Calculated properties

formula & symmetry & case & method & result & experiment \\
\hline
scheelite-type CaMoO$_4$ & - & +1% biaxial strain in the (110) plane & MACE-MPA-0 (machine-learned potential) & cell volume per atom 14.0 Å³ per atom & unstrained CaMoO4 (I41/a): volume = 12.98 Å³/atom (diffraction) \\
SnSi$_2$ & I4$_1$/amd & -0.8% biaxial strain in the (110) plane & r²SCAN & ε$_{zz}$ (z normal to the (110) plane) 0.637 % & - \\
LiNbOsSi & F$\bar{4}$3m & - & HSE03 & theoretical bandgap energy 0.63 eV & - \\
Cs$_2$PbH$_4$ & I4/mmm & - & PBEsol+SOC & formation energy per atom -0.01 eV per atom & - \\